- trigonal GaInB₂N₄ [P3m1]: r²SCAN+rVV10 (remark: doubtful: it includes the strain energy of another functional's geometry) ΔEf -0.31 eV atom⁻¹
- orthorhombic Sb₂Te₃ [Pnma]: PET-MAD-S 1.6+D3(BJ) (machine-learned potential) bulk modulus 21 GPa [experiment: Sb2Te3 (R-3m): bulk modulus = 30.2 GPa (powder, high-pressure X-ray diffraction)]
- rhombohedral Al₂PAs [R3̄m]: LDA (VWN)+SOC DOS at the Fermi level 0.324 states/eV per atom
- Ge2Sb2SeTe4 [Cm]: PBEsol ΔEf -0.08 eV atom⁻¹
- TaNbCN [Pm]: r2SCAN mean density of states in a window of roughly ±0.2 eV centred on EF 0.516 states/eV per atom
- SnSi2Ge3 [I-4m2]: PBEsol ΔEf 0.06 eV atom⁻¹
- monoclinic ZnMnTe₂ [Cm], +1.5% biaxial strain in the (010) plane: PBE magnetic moment per atom 0.00 μ_B/atom
- Y2TaNbO8 [Pnc2]: LDA electron effective mass 1.06 m₀
- BaCdF4 [R-3m]: PBEsol electron effective mass 0.53 m₀
- orthorhombic NiCoGeSi [Pmc2₁]: PBE mean density of states in a window of roughly ±0.2 eV centred on EF 0.349 states/eV per atom
- cubic GdB₁₂ [Fm3̄m], +1% uniaxial strain along [110]: PBEsol mean density of states in a window of roughly ±0.4 eV centred on EF 0.088 states/eV per atom, spin polarisation in the vicinity of the Fermi level -18.04 %, highest spin magnetic moment among all atomic sites 6.717 μ_B, E(ε) − E(0) 1.154 meV/atom, uniaxial stress σ (positive in tension) 4.733 GPa
- rhombohedral In₃ScO₆ [R3]: LDA (remark: doubtful) directional harmonic mean hole mass ⟨1/mh*⟩⁻¹ 2.073 m₀
- rhombohedral PbCaF₄ [R3̄m]: PBE Debye temperature from elastic constants 283.3 K
- trigonal Bi₂Au₃PS₆ [P3̄m1]: PBEsol (remark: doubtful) mean density of states in a window of roughly ±0.4 eV centred on EF 0.265 states/eV per atom
- trigonal ZnHgTe₂ [P3m1]: PBEsol volume per atom 31.2 A^3/atom
- trigonal Hg₂Cd₄SeS₅ [P3m1], +1.5% biaxial strain in the (11-20) plane: PET-OMAD-S+D3(BJ) (machine-learned potential) volume per atom 25.0 A^3/atom
- Cu2AuAg [Pmm2], -0.5% biaxial strain in the (001) plane: EAM (force field) E(ε) − E(0) 0.371 meV/atom, average in-plane stress (tensile positive) -0.809 GPa
- behierite (BTaO₄): PBEsol C33 647.9 GPa, C44 162.7 GPa, Poisson's ratio (Hill) 0.262, longitudinal wave speed cL in a polycrystal 7.984 km s⁻¹, transverse acoustic velocity vT in polycrystalline form 4.536 km s⁻¹, Debye temperature from elastic constants 726.4 K
- trigonal TiS₂ [P3̄m1]: LDA volume per atom 17.3 A^3/atom [experiment: volume = 19.14 Å³/atom (diffraction)]
- tetragonal Ni₆CoMn [P4/mmm]: LDA magnetic moment per atom 0.51 μ_B/atom
- orthorhombic ZrNbTaHfO₈ [Cmm2]: PBE volume per atom 12.5 A^3/atom
- monoclinic VTaH [Cm], +1.5% biaxial strain in the (001) plane: PBE calculated band-gap energy 0.00 eV
- hexagonal ZnMg₅O₆ [P6̄m2]: PBE volume per atom 11.4 A^3/atom
- ZrSi [Pnma], on the lattice of TiSi: PBE mean density of states in a window of roughly ±0.4 eV centred on EF 0.243 states/eV per atom
- cubic AlFeLa₂O₆ [Fm3̄m]: RPBE magnetic moment per atom 0.10 μ_B/atom
- orthorhombic TaHfN [Pmn2₁], Pmn21 order with 50% unlike pairs: PBEsol volume per atom 13.9 A^3/atom
- orthorhombic GaPt₉Eu₂ [Cmmm]: PBE+U highest spin magnetic moment among all atomic sites 6.650 μ_B
- monoclinic NbLaBa₂O₆ [C2/m]: AM05 volume per atom 16.0 A^3/atom [experiment: volume = 16.10 Å³/atom (diffraction)]
- tetragonal Cu₂YBaO₅ [P4/mmm]: PBE volume per atom 12.7 A^3/atom
- ScGaO3 [C2/m]: MACE-MPA-0 (machine-learned potential) volume per atom 12.1 A^3/atom
- rhombohedral CoCdS₂ [R3m]: LDA magnetic moment per atom 0.38 μ_B/atom
- trigonal TiLiTe₂ [P3̄m1]: LDA volume per atom 21.6 A^3/atom